First-principles data

rev-vdW-DF2 predicts that H12CuSnN2O6 [P-1] (remark: doubtful) has an electron effective mass m* of 3.31 mₑ.
HSE06 hybrid DFT gives W3MoSe4Te4 [Pmm2] (-1% uniaxial strain along [001]) a calculated smallest valence-to-conduction band gap at the same k-point of 1.340 eV.
GGA-PBEsol predicts that MoAs₂ [C2/m, No. 12] (+1.8% shear strain between [001] and [010]) has a density of electronic states g(E) within roughly 0.2 eV on either side of the Fermi level of 0.343 states/eV per atom, an elastic strain energy of 1.310 meV atom⁻¹ and a shear stress τ of 1.394 GPa.
GGA-PBEsol predicts that AgKCl₂ [Cm, No. 8] (remark: doubtful) has a hole eff. mass (directional harmonic avg.) of 1.332 mₑ.
LAK gives VTaO₄ [P2₁/c, No. 14] a highest spin moment of any atom of 1.868 μB.
revTPSS gives ordered Sc₀.₅Al₀.₅N [P4̄m2, No. 115] an electron effective mass m* of 0.60 mₑ.
GGA-PBEsol gives ordered Hf₀.₂₅Zr₀.₂₅Ti₀.₅O₂ [C222, No. 21] (remark: doubtful) a hole eff. mass (directional harmonic avg.) of 2.559 mₑ.
DFT-LDA predicts that ordered PbS₀.₆Te₀.₄ [I4/mmm, No. 139] (+1.5% biaxial strain in the (110) plane) has an ε⊥ (normal to the (110) plane) of -0.245 %.
PBE0@PBE gives a two-dimensional crystal of Sn₂HfS₅Se (+2.4% biaxial strain in its plane) a calculated smallest valence-to-conduction band gap at the same k-point of 2.464 eV.
HSE06+D3(BJ) gives Au₂AgN [P4/mmm, No. 123] (+1% biaxial strain in the (001) plane) a calculated smallest valence-to-conduction band gap at the same k-point of 1.234 eV.
PET-MAD-S 1.6 (machine-learned potential) gives WNbTa₂Se₈ [P2/m, No. 10] a mean atomic volume of 22 Å^3/atom.
GGA-PBE predicts that Ni₂Mn₂Nb₉Ge [I4/mcm, No. 140] has a magnetization M of 0.3 μB per atom.
GGA-PBE gives Mo₂W₅ [C2/m, No. 12] (-0.8% biaxial strain in the (010) plane) a unit-cell parameter a of 9.460 Å, a b-axis length of 4.526 Å, a lattice parameter c of 5.235 Å, a crystallographic density Dx of 16.55 g/cm³, an average nearest-neighbour interatomic distance of 2.729 Å and a d_min(Mo–first shell) of 2.727 Å.
PBE+D3(BJ) gives 1T-HfS₂ [P3̄m1, No. 164] (-1% biaxial strain in the (0001) plane) a min. optical phonon freq. at Γ (imag. as negative) of 158.1 cm⁻¹.
GGA-PBEsol gives B1 CsCl (+1% uniaxial strain along [111]) (remark: without LO-TO splitting) a top zone-centre optical mode of 98 cm⁻¹. In experiments on CsCl (Pm-3m), the highest zone-centre phonon is 101 cm⁻¹ (film, far-infrared transmission).
PET-OMat-S (machine-learned potential) gives ordered In₀.₈Ga₀.₂As₀.₂Sb₀.₈ [R3̄m, No. 166] (at 1 GPa) a mean atomic volume of 26 Å^3/atom.
PET-OMat-S (machine-learned potential) gives Te₃MoO₁₂ [R3̄, No. 148] (-0.5% biaxial strain in the (0001) plane) a mean atomic volume of 13 Å^3/atom.
Tersoff (force field) gives GeSi₁₃ [Cm, No. 8] (-4.5% biaxial strain in the (001) plane, other dimensions held) an elastic strain energy of 63.70 meV atom⁻¹ and a ⟨σ∥⟩ (tension positive) of -12.30 GPa.
GGA-PBEsol gives Sc₂GaBN₄ [Pm, No. 6] a mean atomic volume of 10 Å^3/atom.
PBE0 gives GeSi3 [P3m1] a calculated smallest valence-to-conduction band gap at the same k-point of 2.057 eV.
PET-OMat-S (machine-learned potential) gives LiAgPbN2 [P-4m2] a Hill shear modulus of 15.43 GPa, a modulus of elasticity (Hill average) of 43.10 GPa, an elastic stiffness constant C11 of 123.0 GPa, an elastic stiffness constant C12 of 71.40 GPa, an elastic stiffness constant C13 of 40.43 GPa and an elastic stiffness constant C33 of 92.79 GPa.
GGA-PBEsol gives Hf₂PbSrO₆ [Fm3̄m, No. 225] a formation enthalpy of -3.1 eV atom⁻¹.
r2SCAN meta-GGA predicts that ordered Hg₀.₂₅Zn₀.₇₅S₀.₇₅Te₀.₂₅ [Cm, No. 8] (+0.75% uniaxial strain along [001]) has a mean atomic volume of 23 Å^3/atom.
r2SCAN+D3(BJ) predicts that ordered MoSSe₀.₂₅Te₀.₇₅ [Pm, No. 6] (+1% biaxial strain in the (001) plane, other dimensions held) has an electron effective mass m* of 0.69 mₑ.